PBEsol run on Cr4AgZnSe8 (space group F-43m) finished: volume = 20 Å³/atom
r2SCAN run on Co2CuAl3 (space group P4/mmm, tetragonal) finished: volume = 12 Å³/atom
MS-B86bl run on UN (space group Fm-3m, cubic) finished: volume = 14 Å³/atom; vs expt.: volume 14.62 Å³/atom (diffraction)
LDA run on Sr5N2S2 (space group C2/m) finished: volume = 24 Å³/atom
PBEsol run on Fe4Sb4Se3S (space group P1, triclinic) finished: volume = 17 Å³/atom
PET-OMat-S (machine-learned potential) run on Ni8SnAs2 (space group P-1, triclinic) finished: volume = 13 Å³/atom
PBEsol run on InSnBr3 (space group R-3, rhombohedral) finished: volume = 37 Å³/atom
Stillinger-Weber (force field) run on Cd4Hg2S3Te3 (space group Cm, monoclinic) finished: volume = 29 Å³/atom
r2SCAN+D3(BJ)-ATM run on BaSr3Zn2 (space group C2/m, monoclinic) finished: volume = 42 Å³/atom
r2SCAN run on Y2Au2ZnHg2 (space group Cm, monoclinic) finished: volume = 22 Å³/atom
HSE06 run on CsGaBiH (space group P3m1) finished: volume = 30 Å³/atom
PBEsol run on Cs2IrBr5 (space group P4/mmm) finished: volume = 36 Å³/atom
PET-OMAD-S (machine-learned potential) run on GaAlBSb3 (space group Imm2, orthorhombic) finished: volume = 25 Å³/atom
r2SCAN run on NaMoIn2F6 (space group P4/mmm, tetragonal) finished: volume = 16 Å³/atom
r2SCAN+SOC run on Cu2SnS2Se (space group Cmc21, orthorhombic) finished: volume = 21 Å³/atom
r2SCAN run on La3SO3 (space group R-3) finished: volume = 21 Å³/atom
PBEsol+U run on Ba2CrNbO6 (space group Fm-3m) (remark: not the ground state) finished: volume = 13 Å³/atom
MACE-MPA-0 (machine-learned potential) run on Fe5Ga (space group Cmmm) finished: volume = 12 Å³/atom
r2SCAN+rVV10 run on Ta3Cu2AuZn6 (space group Cmmm, orthorhombic) finished: volume = 14 Å³/atom
rev-vdW-DF2 run on W3Se4STe (space group P1, triclinic) finished: volume = 21 Å³/atom
PBEsol run on Mn3Zn2Ga2 (space group C2/m, monoclinic) finished: volume = 13 Å³/atom
PET-OMat-S (machine-learned potential) run on RuRhCoNi2 (space group Cm, monoclinic) finished: volume = 12 Å³/atom
PBEsol run on LiBa4B3N6 (space group Im-3m, cubic) finished: volume = 17 Å³/atom
MS-B86bl run on HfUN2 (space group P4/mmm, tetragonal) finished: volume = 13 Å³/atom
EAM (force field) run on Pt5Ag4 (space group I4/mmm) finished: volume = 15 Å³/atom
PET-MAD-S 1.6 (machine-learned potential) run on Nb2MoWB2 (space group Pm) finished: volume = 13 Å³/atom
r2SCAN+D3(BJ) run on ZrTe2 (space group P63mc) finished: volume = 31 Å³/atom
MACE-MPA-0 (machine-learned potential) run on SnGe (space group P63/mmc) finished: volume = 29 Å³/atom
PBEsol run on HfSc7As4 (space group I-42m) finished: volume = 19 Å³/atom
EAM (force field) run on CoPt2Cu (space group P4/mmm, tetragonal) finished: volume = 13 Å³/atom
PBEsol run on Ba2Cd2SeS3O16 (space group P1, triclinic) finished: volume = 14 Å³/atom
PBEsol run on Co4CuAl5 (space group P4/mmm, tetragonal) finished: volume = 12 Å³/atom